DFT results

We ran PBEsol on titanium dioxide (TiO2) (space group P4_2/mnm, #136) (at the lattice parameters of GeO2) and found that its minimum optical phonon frequency ω_min at the Γ point (imaginary modes negative) is -72.50 cm⁻¹, its ⟨ε_∞⟩ is 7.860 and its long-wavelength refractive index n_∞ averaged over polarisation directions is 2.804. In experiments on unstrained TiO2 (P42/mnm), the electronic permittivity is 6.34 (average over crystal directions). In experiments on unstrained TiO2 (rutile, P42/mnm), the refractive index is 2.903 (at 589 nm, higher of two principal indices).

When O6SnSr2Ti (space group C2/m, #12) is calculated with PBEsol (remark: doubtful: it includes the strain energy of another functional's geometry), the E_form is -2.80 eV atom⁻¹.

We ran PBEsol on InN4Sc2Y (space group I4/mmm, #139) (+2.25% uniaxial deformation along [100], cell otherwise fixed) (remark: without LO-TO splitting) and found that its ω_max(Γ) is 535 cm⁻¹.

When Zr2Fe (space group I4/mcm) (+1.5% uniaxial strain along [100], other dimensions held) is calculated with r²SCAN (remark: without LO-TO splitting), the ω_max(Γ) is 248 cm⁻¹.

When O6Pb2RuTa (space group Pmm2, #25) is calculated with HSE03, the theoretical E_gap is 0.00 eV.

When Cu5Na3O4 (space group Cm, #8) ((001) in-plane biaxial strain of -1.6%) is calculated with PBEsol, the volume is 13.5 Å³ per atom.

We ran SevenNet-l3i5 (machine-learned potential) on ordered Ta0.5Nb0.5Ni3 (space group Pmm2, #25) ((100) in-plane biaxial strain of -0.75%) and found that its strain-induced change in total energy is 1.415 meV/atom and its average in-plane stress (tensile positive) is -2.482 GPa.

When Hg2PbS5Zn2 (space group Imm2, #44) is calculated with r²SCAN, the crystallographic density D_x is 6.123 g/cm^3, the average nearest-neighbor distance is 2.443 Å, the unit cell dimension a is 4.031 Å, the b is 22.25 Å, the c lattice constant is 5.441 Å and the avg. NN distance at the Pb site (4 neighbors) is 2.825 Å.